Computed values

Compound	Symmetry	Case	Theory	Result	experimental value
AlB2-type ScB2	-	ε_[1-100] = -0.5%, uniaxial	GGA-PBEsol	lattice parameter a 3.114 Å; lattice parameter c 3.482 Å; volumetric mass density 3.770 g/cm³; mean nearest-neighbour (NN) spacing 2.031 Å; minimum distance from B to its nearest neighbors 1.795 Å; distance from boron to the furthest atom in its first coordination sphere 1.803 Å	unstrained ScB2 (P6/mmm): a = 3.15, c = 3.504 Å (single crystal, 213 K, single-crystal X-ray diffraction); unstrained ScB2 (hexagonal, P6/mmm): density = 3.67 g/cm³ (theoretical density)
Ga3Al3N4Sb2	P3m1	-	rev-vdW-DF2	lattice parameter a 3.136 Å; lattice parameter c 22.15 Å; volumetric mass density 5.189 g/cm³; mean nearest-neighbour (NN) spacing 2.155 Å; minimum distance from Sb to its nearest neighbors 2.763 Å; distance from antimony to the furthest atom in its first coordination sphere 3.449 Å	-
CdZnGe4O10	Amm2	-	GGA-PBEsol	lattice parameter a 10.10 Å; lattice parameter b 3.573 Å; lattice parameter c 10.01 Å; volumetric mass density 5.773 g/cm³; mean nearest-neighbour (NN) spacing 1.888 Å; minimum distance from Zn to its nearest neighbors 1.945 Å	-
cubic BaTiO3	Pm-3m	at a pressure of 4 GPa	GGA-PBEsol	lattice parameter a 3.942 Å; volumetric mass density 6.322 g/cm³; mean nearest-neighbour (NN) spacing 2.134 Å; mean distance d_avg of the 6 nearest atoms from the Ti site 1.971 Å	BaTiO3 (cubic perovskite, Pm-3m) at ambient pressure: a = 4 Å (high-temperature paraelectric phase); BaTiO3 (cubic, Pm-3m) at ambient pressure: density = 6.02 g/cm³